First-principles data

- Hg2ZnTe3 (C2): GGA-PBE (remark: doubtful) hole effective mass (harmonic mean over directions) 0.520 m_e
- AlN, -1.5% uniaxial strain along [11-20]: GGA-PBE hole effective mass (harmonic mean over directions) 0.724 m_e, strain energy Es 2.494 meV per atom, uniaxial stress (+ tensile, − compressive) -4.971 GPa
- SnCdO2 (P4mm), on the lattice of SnMgO2: PBE+D3(BJ) hole effective mass (harmonic mean over directions) 1.070 m_e
- 2H-WS2: rVV10 hole effective mass (harmonic mean over directions) 0.677 m_e, Voigt–Reuss–Hill shear modulus 39.00 GPa, Young's modulus (Voigt–Reuss–Hill average) 96.17 GPa, elastic modulus C11 226.6 GPa, elastic modulus C12 53.18 GPa; vs experiment: WS2 (P63/mmc): Young's modulus = 302.4 GPa (monolayer); WS2 (single layer, P63/mmc): hole mass = 0.4 m_e (monolayer, film, 110 K, ARPES)